Simulation summary

crystal, space group, system, lab value, method, remark, result
manganese monoarsenide, "P6₃/mmc, No. 194", -, "saturation moment per atom = 1.7 μB (hexagonal NiAs-type, single crystal, 0 K, magnetization)", WC, -, net magnetic moment 1.23 μB/atom
MgH₂MoO₅, "P1̄, No. 2", -, volume = 11.79 Å³/atom (diffraction), DFT (PBE), -, volume 12.2 Å³/atom
InSbSeTe2, -, sheet, -, HSE06 hybrid DFT, -, calculated smallest direct gap 0.485 eV
PdSn₄, "Ccce, No. 68", -1% axial strain in the [001] direction, -, DFT (PBEsol), -, "density of states within about 0.2 eV of the Fermi level 0.347 states/eV per atom; energy relative to the unstrained cell 0.736 meV/atom; uniaxial stress, positive in tension -0.844 GPa"
MoSSe, "P6₃mc, No. 186", "biaxial ε∥ = +1.6%, (0001) plane", -, rev-vdW-DF2, -, volume 19.9 Å³/atom
TaCu₅, "R3̄c, No. 167", -, -, DFT-LDA, -, density of states within about 0.4 eV of the Fermi level 0.483 states/eV per atom
MnFe2Pd4Pt5, Pmm2, on the lattice of MnFe2Pd4Ni5, -, DFT (PBEsol), -, net magnetic moment 1.00 μB/atom
Cd₅S₃Se₂, "R3m, No. 160", -, -, MACE-MPA-0 (machine-learned potential), -, volume 27.8 Å³/atom
ZrHfN₂, "P4/mmm, No. 123", -, -, WC, -, calculated band gap 0.00 eV
MoAu₇, "Im3̄m, No. 229", -, -, r2SCAN meta-GGA, -, density of states within about 0.2 eV of the Fermi level 0.345 states/eV per atom; spin polarisation near the Fermi level 44.01 %; largest spin moment on one atom 2.825 μB
tungsten(IV) telluride, -, "nanosheet, ΔL/L0 = +1.6% along the in-plane direction orthogonal to a shortest lattice vector, other dimensions clamped", -, DFT (PBE), -, lowest optical phonon at the zone centre (negative if imaginary) 117.1 cm⁻¹
magnesium scandium sulfide, "Fd3̄m, No. 227", "biaxial ε∥ = -3%, (001) plane", unstrained MgSc2S4 (Fd-3m): volume = 21.43 Å³/atom (diffraction), DFT (PBEsol), -, volume 20.7 Å³/atom
3C-carborundum, "F4̄3m, No. 216", -, "highest zone-centre phonon = 797.5 cm⁻¹ (3C (zinc blende), 292 K, FTIR reflectance)", revPBE, without LO-TO splitting, highest zone-center phonon frequency 763 cm-1
B₆N₅P, "Cm, No. 8", "biaxial ε∥ = +1%, (010) plane", -, r2SCAN+D3(BJ)-ATM, -, calculated band gap 1.52 eV
NbSTe, "F4̄3m, No. 216", -, -, r2SCAN meta-GGA, -, volume 25.1 Å³/atom
GaBP₂, "P3m1, No. 156", -, -, r2SCAN meta-GGA, -, calculated band gap 0.43 eV
PbZnSe₂, "R3̄m, No. 166", -, -, r2SCAN meta-GGA, doubtful: it includes the strain energy of another functional's geometry, formation energy -0.56 eV/atom
MgScGaO₄, "R3m, No. 160", "biaxial ε∥ = -1.5%, (0001) plane", -, r2SCAN meta-GGA, -, volume 11.1 Å³/atom
BaSrTi2O6, Fm-3m, -, -, DFT (PBEsol), -, formation energy -3.20 eV/atom
Al₃NPAs, "P3m1, No. 156", -, -, PET-OMAD-S (machine-learned potential), -, volume 17.5 Å³/atom
NbSiC₂, "P3m1, No. 156", "ordered, space group P3m1, 25% unlike pairs", -, PET-MAD-S 1.6 (machine-learned potential), -, volume 12.2 Å³/atom
InScN2, P3m1, -, -, DFT-LDA, -, mean electron effective mass 0.22 m_e
BaK₂S₂, "P3̄m1, No. 164", -0.5% axial strain in the [112̄0] direction, -, WC, -, mean electron effective mass 0.32 m_e
In₂PSb, "P4̄m2, No. 115", -, -, PET-OMat-S (machine-learned potential), without LO-TO splitting, highest zone-center phonon frequency 262 cm-1